{"compound": "Au₄MoO₄", "space_group": "#111", "method": "r2SCAN", "E_form [eV per atom]": -0.75}
{"compound": "Li₃Nd₃Sb₄", "space_group": "#160", "system": "non-spin-polarized", "method": "r²SCAN+rVV10", "E_form [eV per atom]": -1.02}
{"compound": "Cu₂SiO₄", "space_group": "#121", "method": "r2SCAN", "maximum atomic magnetic moment μ_max [Bohr magnetons]": 0.68, "magnetic polarization J [T]": 0.00, "lowest energy among non-FM spin configurations, referenced to FM [meV per magnetic atom]": -16}
{"compound": "Rh3F4", "space_group": "P-1", "method": "r2SCAN", "remark": "the magnetic order is undecided", "magnetization M [Bohr magnetons per atom]": 0.05}
{"compound": "MgNiO(BO3)", "space_group": "P21/c", "method": "r²SCAN+U", "elastic shear modulus [GPa]": 72, "E-modulus [GPa]": 187}
{"compound": "BiGeSe₄", "space_group": "#18", "method": "r²SCAN+rVV10", "density [g cm⁻³]": 5.79, "signed distance to the hull of all other phases (positive above) [meV per atom]": 29, "energy of cohesion [eV per atom]": 3.21}
{"compound": "RuB₃", "space_group": "#156", "method": "r2SCAN", "density [g cm⁻³]": 6.70, "signed distance to the hull of all other phases (positive above) [meV per atom]": 53, "energy of cohesion [eV per atom]": 6.40, "density of states at the Fermi level [per eV per atom]": 0.33}
{"compound": "BeCrO₃", "space_group": "#31", "system": "compare: mixture", "method": "PBEsol", "V_0 (PBEsol) [A^3/atom]": 8.36, "PBEsol formation enthalpy ΔH_f at 0 K [eV per atom]": -2.276, "highest PBEsol on-site magnetic moment [Bohr magnetons]": 1.70}
{"compound": "magnesium metasilicate", "space_group": "#2", "method": "r2SCAN", "atomic volume [A^3/atom]": 10.0, "expt.": "MgSiO3 (Pbca): volume = 10.40 Å³/atom (diffraction)"}
{"compound": "Ag₂ZnSnS₃", "space_group": "#5", "method": "r²SCAN+rVV10", "calculated energy band gap [eV]": 0.59}
{"compound": "Co7Ni", "space_group": "Fm-3m", "method": "r2SCAN", "bulk modulus [GPa]": 212}
{"compound": "MnFe₃In₄O₁₂", "space_group": "#51", "method": "r²SCAN+U+rVV10", "density [g cm⁻³]": 6.21, "signed distance to the hull of all other phases (positive above) [meV per atom]": 8}
{"compound": "Ba₂Cu₃", "space_group": "#166", "method": "the learned potential PET-MAD, at its own relaxed structure and not DFT's", "volume V after geometry optimisation with a machine-learned force field [A^3/atom]": 33.07, "E_f (MLIP energies, MLIP-relaxed geometries) [eV per atom]": -0.005, "ML-potential decomposition energy (negative if stable, all structures relaxed with the same potential) [meV per atom]": 49}
{"compound": "gold(I) fluoride", "space_group": "#12", "method": "r2SCAN", "E_form [eV per atom]": -0.67}
{"compound": "CrSn₃P₄", "space_group": "#166", "method": "r²SCAN+rVV10", "atomic volume [A^3/atom]": 19.6}
{"compound": "Rh₂SbTe₆", "space_group": "#58", "method": "r²SCAN+rVV10", "magnetization M [Bohr magnetons per atom]": 0.00}